Simulation summary

When eta′-Sn5Cu6 is calculated with r2SCAN meta-GGA, the V/N is 18 Å³ per atom. Experiment gives Sn5Cu6 (C2/c) a volume of 17.78 Å³/atom (diffraction). When cubic perovskite TiSrO3 is calculated with optB86b-vdW (remark: the highest polar mode's), the TO phonon frequency at Γ is 531 cm^-1. We ran r2SCAN meta-GGA on Bi4Ge3O12 in No. 220 and found that its elastic stiffness constant C33 is 120 GPa, its elastic stiffness constant C44 is 44.0 GPa and its elastic stiffness constant C66 is 44.0 GPa. When it is measured, the C44 is 43.6 GPa (single crystal, 298 K). We ran LC-ωPBE on wulfenite (MoPbO4) (r2SCAN-optimized structure) and found that its calculated smallest direct gap is 8.81 eV. When Ba2RbP5O15 in No. 7 is calculated with rev-vdW-DF2, the unit cell dimension a is 8.709 angstrom, the b-axis length is 7.322 angstrom, the lattice constant c is 13.891 angstrom and the angle between the a and c axes is 128.46 deg. When hcp Tm in No. 194 is calculated with r2SCAN meta-GGA, the unit cell dimension a is 3.526 angstrom and the lattice constant c is 5.663 angstrom. Experimentally, Tm (P63/mmc) has a = 3.53, c = 5.575 Å (hcp, 293 K). When body-centered cubic Nb is calculated with rVV10, the net spin moment is 0.0 μ_B/atom. When Rh3Th7 in No. 186 is calculated with DFT (PBE), the net spin moment is 0.0 μ_B/atom. When wolframite-type MgWO4 in P2/c is calculated with r2SCAN+rVV10, the highest Γ phonon frequency (with NAC) is 929 cm^-1. We ran r2SCAN with independent particles and HSE06's gap, where absorption reaches 1 per μm on tetragonal MgF2 (r2SCAN-optimized structure) and found that its calculated optical band gap energy is 9.79 eV. In the lab, it shows a band gap of 12.4 eV (reflectance). When orthorhombic Ta3N5 is calculated with r2SCAN+D4 (remark: without LO-TO splitting), the maximum zone-center phonon frequency (no LO-TO splitting) is 904 cm^-1. In the lab, Ta3N5 (orthorhombic Ta3N5, Cmcm) shows a highest zone-centre phonon of 910 cm⁻¹ (film, 300 K, Raman spectroscopy). When Heusler SnMnNi2 is calculated with r2SCAN meta-GGA, the V/N is 14 Å³ per atom. In the lab, it shows a volume of 13.91 Å³/atom (diffraction). We ran HSEsol on Rh3Ti in No. 221 and found that its ΔHf is -0.8 eV per atom. We ran r2SCAN, Reuss's bound at 300 K on BIBO (BiB3O6) and found that its bulk elastic modulus is 30 GPa. Experimentally, BiB3O6 (C2) has a bulk modulus of 38 GPa (high-pressure powder XRD). We ran optB86b-vdW on K4Si23 in Pm-3n and found that its V/N is 20 Å³ per atom. Measurements on it find a volume of 20.24 Å³/atom (diffraction). We ran DFT (PBEsol) on calcite-type VBO3 in No. 167 and found that its ΔHf is -2.4 eV per atom. We ran r2SCAN0 on NiTa2S5 in No. 63 and found that its V/N is 21 Å³ per atom. We ran AM05 on C15 Cr2Nb in No. 227 and found that its bulk elastic modulus is 247 GPa. In experiments on it, the bulk modulus is 229.4 GPa (experiment quoted from Chu et al. 1995). When Hg3AsS4Br in No. 186 (r2SCAN-optimized structure) is calculated with DD-RSH-CAM with spin-orbit coupling, the calculated smallest direct gap is 2.98 eV. When rock-salt CaTe is calculated with revPBE, the unit cell dimension a is 6.464 angstrom. In experiments on CaTe (Fm-3m), a = 6.35 Å (NaCl type, 298 K). We ran optB88-vdW on CoSc2 in No. 140 and found that its V/N is 18 Å³ per atom. As measured, CoSc2 (I4/mcm) has a volume of 19.04 Å³/atom (diffraction). We ran revPBE on Ca4GdO10B3 in No. 8 (remark: in its own antiferromagnetic order) and found that its net spin moment is 0.0 μ_B/atom. When In2Zn2S5 in No. 160 is calculated with r2SCAN meta-GGA, the binding energy per atom relative to free atoms is 3.28 eV per atom. When grossular garnet Al2Ca3Si3O12 is calculated with DFT (PBE), the elastic stiffness constant C33 is 287 GPa, the elastic stiffness constant C44 is 93.6 GPa and the elastic stiffness constant C66 is 93.6 GPa. In the lab, it shows a C44 of 104.6 GPa (grossular, garnet, single crystal, 298 K, 99 mol% grossular).